Calculated properties

## BaAg2IrF8 (P2/m), +4.5% biaxial strain in the (100) plane
optB88-vdW results
magnetization M: 0.08 μB/atom

## W2VSnSe8 (P3m1, #156)
rMS-RPBEl results
magnetization M: 0.10 μB/atom

## ZrNb2VN4 (P2/m, #10), ferromagnetic
TM results
magnetization M: 0.18 μB/atom

## CaCoF6 (R-3m, #166)
PBEsol results
magnetization M: 0.12 μB/atom

## HfTiBr6 (P-31m, #162), biaxial ε_∥ = +4.5%, (11-20) plane
PBEsol results
remark: doubtful: the k-mesh, or the interpolation on it, may be too coarse
magnetization M: 0.12 μB/atom

## CrBi3Se6S2 (C2/m, #12), fixed CrSb3Se6S2 cell
rev-vdW-DF2 results
magnetization M: 0.12 μB/atom

## W2Ru7Co (P3m1, #156)
LDA results
magnetization M: 0.02 μB/atom

## V3SnO8 (P2, #3)
LDA results
magnetization M: 0.24 μB/atom

## Nb2FeIr3 (Cmmm, #65)
r²SCAN+rVV10 results
magnetization M: 0.21 μB/atom

## NbReS3Se (P3m1, #156)
vdW-DF results
magnetization M: 0.12 μB/atom

## TiZrVTe6 (Cm, #8)
HSE06 results
magnetization M: 0.20 μB/atom

## UCoGa (P-62m, #189), biaxial ε_∥ = +2.4%, (0001) plane
TM results
magnetization M: 0.46 μB/atom
experiment: unstrained UCoGa (P-62m): saturation moment per atom 0.1867 μB (1.8 K, spontaneous magnetisation along c)

## FeNi2B (Pnma, #62)
SOGGA results
magnetization M: 0.69 μB/atom

## MnFe2CoNi (Fmm2, #42), +2% uniaxial strain parallel to [010]
PBEsol results
magnetization M: 1.50 μB/atom

## SrCu3Ge4O12 (Im-3, #204), fixed SrCu3Sn4O12 cell
PBEsol results
magnetization M: 0.15 μB/atom

## VSn3SSe7 (P3m1, #156)
r²SCAN+D3(BJ) results
magnetization M: 0.08 μB/atom

## MgMnSi (P4/nmm), +1.2% uniaxial strain along [001]
MVS results
magnetization M: 0.92 μB/atom

## PbVS3 (Cmc2_1, #36), ↑↓↑↓ spin stacking of (100) planes
PBEsol results
magnetization M: 0.00 μB/atom

## FeIr4In3 (P4/mmm, #123), biaxial ε_∥ = -2.4%, (001) plane
GAM results
remark: doubtful: it relaxed to a cell whose proportions differ from the given one's by over 8%
magnetization M: 0.59 μB/atom

## Ni4Ag5 (I4/mmm, #139)
PBEsol results
magnetization M: 0.15 μB/atom

## TiTaMn4 (P-3m1, #164)
PBEsol results
remark: doubtful
magnetization M: 0.07 μB/atom

## InFeGaF6 (C2, #5), moments alternating up-down-up-down
r2SCAN results
magnetization M: 0.00 μB/atom

## Ag2TlFeS4 (I-4)
HSE06 results
magnetization M: 0.62 μB/atom

## FePtCuNi2 (Cm, #8), R3m atomic arrangement with 20% mixed pairs
r2SCAN results
magnetization M: 0.93 μB/atom